AM05 predicts that double perovskite Ba2ScTaO6 has a calculated smallest direct gap of 3.069 eV. Experimentally, it has a band gap of 4.66 eV (powder, diffuse reflectance).
MACE-MPA-0 (machine-learned potential) predicts that Ba1 Cs1 Rb1 S4 Th1 in P2/m has a bulk modulus K of 34 GPa.
BEEF-vdW predicts that W in Pm-3n (+1% uniaxial strain along [110]) has an atomic volume of 16 Å³ per atom. In the lab, unstrained W (Pm-3n) shows a volume of 16.42 Å³/atom (diffraction).
r²SCAN predicts that Ga2 N1 P1 in Cm has a calculated E_gap of 0.0 eV.
HSE gives Ag2CdVTe4 in I-42m a formation energy per atom of -0.3 eV/atom.
GGA-PBEsol gives Rh2MnAl intermetallic in P4/mmm a formation energy per atom of -0.6 eV/atom.
MACE-MPA-0+D3(BJ) (machine-learned potential) gives Al1 Bi1 Br1 S4 Sb1 in Cm (-2.4% biaxial strain in the (001) plane) an atomic volume of 23 Å³ per atom.
HSE predicts that MgAl4 intermetallic in I4/m has a near-Fermi-level density of states (DOS, window half-width ≈ 0.2 eV) of 0.344 states/eV per atom.
HSEsol+SOC gives NaGeSb in P63mc a calculated smallest direct gap of 1.004 eV and a mh* (harmonic average over directions) of 0.236 m_0.
PET-MAD-S 1.6 (machine-learned potential) gives Li2GeSe3 in Imm2 a bulk modulus K of 31 GPa.
PET-OMAD-S (machine-learned potential) gives In2 Li1 Sb1 Te2 in I-4m2 an atomic volume of 33 Å³ per atom.
r²SCAN gives barium indium germanide (BaInGe) in Pnma (remark: doubtful) an avg. NN distance at the In site (4 neighbors) of 2.966 Å.
LDA predicts that As1 Mo1 P1 Ta1 in Imm2 has a formation energy per atom of -0.7 eV/atom.
AM05 gives Ba3Li2Zn in P4/mmm a calculated E_gap of 0.0 eV.
GGA-PBEsol predicts that copper gallium bismuth selenide (CuGa3Bi2Se2) in P-4m2 has a near-Fermi-level density of states (DOS, window half-width ≈ 0.2 eV) of 0.187 states/eV per atom, a Voigt–Reuss–Hill shear modulus of 19.98 GPa, a Hill-averaged Young's modulus of 53.17 GPa, an elastic tensor component C11 of 81.84 GPa, an elastic tensor component C12 of 35.61 GPa and an elastic tensor component C13 of 43.03 GPa.
r²SCAN gives ilmenite-type MnNiO3 in R-3 a largest single-site spin moment (m_max) of 2.555 μ_B. When it is measured, the ordered moment is 2.2 μB (for Mn, neutron diffraction).